First-principles data

Calculations on Ga2AlN3 in Imm2 with DFT-LDA yield a volume of 10.8 Å³/atom.
With PET-MAD-S 1.6 (machine-learned potential), we obtain for ordered Hf0.5Zr0.5N in P-6m2, #187 a lowest optical phonon frequency at Γ (imaginary shown as negative) of 154.3 cm^-1.
Calculations on half-Heusler ScNiSb in F-43m (-1.2% uniaxial strain along [001]) with DFT (PBEsol) yield a lowest optical phonon frequency at Γ (imaginary shown as negative) of 205.5 cm^-1, a lattice thermal conductivity (κxx + κyy + κzz)/3 at room temperature of 15.49 W/m·K, a κL perpendicular to c at room temperature of 15.27 W/m·K, a lattice thermal conductivity in the c direction at room temperature of 15.94 W/m·K and an isotopically pure lattice thermal conductivity κ_pure at room temperature, averaged over x, y and z of 16.00 W/m·K. In experiments on unstrained ScNiSb (F-43m), the thermal conductivity is 8.1 W/(m K) (295 K, measured total).
With DFT (PBEsol), we obtain for W2TaMo in P4/mmm, #123 an elastic-constant Debye temperature TD of 364.1 K.
Calculations on rock-salt CaS in Fm-3m (-0.75% biaxial strain in the (001) plane) with DFT (PBEsol) yield a computed smallest valence-to-conduction band gap at the same k-point of 2.959 eV. Experimentally, unstrained CaS (Fm-3m) has a smallest direct gap of 5.3 eV.
With DFT (PBEsol), we obtain for Pb2CdSTe2 in P-3m1 an incompressibility of 53 GPa.
Calculations on tetragonal BaO2 in I4/mmm (+3% shear strain between [110] and [001]) with PET-MAD-S 1.6 (machine-learned potential) yield an energy difference ΔE with respect to the unstrained lattice of 1.474 meV atom⁻¹ and a τ of 0.971 GPa.
Calculations on AlCo in P4/mmm, #123 (at the lattice parameters of TaAl) with r2SCAN meta-GGA yield a computed band gap of 0.00 eV. Experiment gives unstrained AlCo (Pm-3m) a band gap of 0 eV (metallic, no gap).
With PET-OMAD-S (machine-learned potential), we obtain for PtCu in P4/mmm, #123 a polycrystalline shear modulus in the Voigt-Reuss-Hill approximation of 62.52 GPa, an E_VRH of 169.7 GPa, a highest zone-center phonon frequency of the computed cell of 231.1 cm^-1, a Voigt-Reuss-Hill Poisson ratio ν_VRH of 0.357, an aggregate compressional wave velocity VP of 4.166 km/s and an isotropic aggregate VS of 1.963 km/s.
Calculations on ZnMgSSe in P3m1, #156 (under 6 GPa pressure) with GW (G₀W₀@PBE) yield a computed smallest valence-to-conduction band gap at the same k-point of 3.393 eV.
With PET-OMAD-S (machine-learned potential), we obtain for L12 LaPd3 in Pm-3m (remark: without LO-TO splitting) an ω_max(Γ) of 220 cm^-1.
Calculations on ordered Sc0.5In0.5N in P-4m2, #115 with DFT (PBEsol) yield an elastic constant C13 of 122.9 GPa, an elastic constant C33 of 165.9 GPa, an elastic constant C44 of 60.87 GPa, a Voigt-Reuss-Hill Poisson ratio ν_VRH of 0.359, an aggregate compressional wave velocity VP of 6.155 km/s and an isotropic aggregate VS of 2.888 km/s.
With PET-MAD-S 1.6 (machine-learned potential), we obtain for Ca3PCl3 in Pm-3m a formation enthalpy of -2.33 eV atom⁻¹.
Calculations on hexagonal GaInO3 in P63/mmc, #194 with GW (G₀W₀@PBE) yield a computed band gap of 2.90 eV. When GaInO3 (β-Ga2O3 type, C2/m) is measured, the band gap is 3.3 eV (approximate).
Calculations on rock-salt PbTe ((001) plane strained biaxially by +1.5%, remaining dimensions unchanged) with DFT (PBE) yield an energy difference ΔE with respect to the unstrained lattice of 5.074 meV atom⁻¹ and a ⟨σ∥⟩ (tension positive) of 1.511 GPa.
Calculations on rock-salt HfN in Fm-3m with DFT (PBE) yield a mean density of states in a window of roughly ±0.2 eV centred on EF of 0.306 states/eV per atom and an average electron speed at the Fermi level of 10.91 10⁵ m/s.